First-principles data

## LiYI4 (space group P2/m, #10), 2D slab, layer number N = 1
r2SCAN+D3(BJ) results
cleaving energy: 0.17 J m-2

## TaW2Mo(010) surface (space group Imm2, #44), 9.0 Å thick film
HSE results
calculated Eg: 0.00 eV

## MoRuGe, (11-20) film, about 8 Å thick (on the ordered crystal's own axes)
LDA results
density of states within about 0.2 eV of the Fermi energy: 0.903 states/eV per atom

## VNiGe (space group P6_3mc, #186)
GGA-PBEsol results
lattice parameter along the a axis: 4.028 angstrom
cell parameter along the c axis: 5.305 angstrom

## Ga4TeSe3 (space group P2_1/m, #11), neutral Se-on-Ga antisite defect (Se_Ga) (site 1 of 4), 32-atom supercell, referenced to the pure elements
rVV10 results
formation energy: 2.14 eV

## VW2MoSi8 (space group P4/mmm, #123), neutral W-on-vanadium antisite defect (W_V), supercell of 48 atoms
r²SCAN results
density of states within about 0.4 eV of the Fermi energy: 0.199 states/eV per atom

## VCo5(100) surface (space group Cmmm, #65), 8.7 Å thick film
GGA-PBEsol results
remark: doubtful
density of states within about 0.2 eV of the Fermi energy: 1.320 states/eV per atom
spin polarization near EF: -54.90 %
maximum local spin moment: 1.706 μ_B

## Al3InGa6P10 (space group P1, #1)
MACE-MPA-0+D3(BJ) (machine-learned potential) results
bulk modulus K: 88 GPa

## lutetium pyrogermanate(110) surface (space group C2/m, #12), 10.7 Å thick film
GGA-PBEsol results
ionization potential (IP): 6.84 eV

## ZrAu2 (space group I4/mmm, #139)
GGA-PBEsol results
density of states within about 0.4 eV of the Fermi energy: 0.498 states/eV per atom

## ZrSiO4 (space group C2/c)
MACE-MPA-0+D3(BJ) (machine-learned potential) results
V/N: 10.1 A^3/atom
expt.: ZrSiO4 (I41/amd): volume 10.91 Å³/atom (diffraction)

## WPtAu (space group P4/nmm, #129)
GGA-PBEsol results
formation energy per atom: -0.13 eV/atom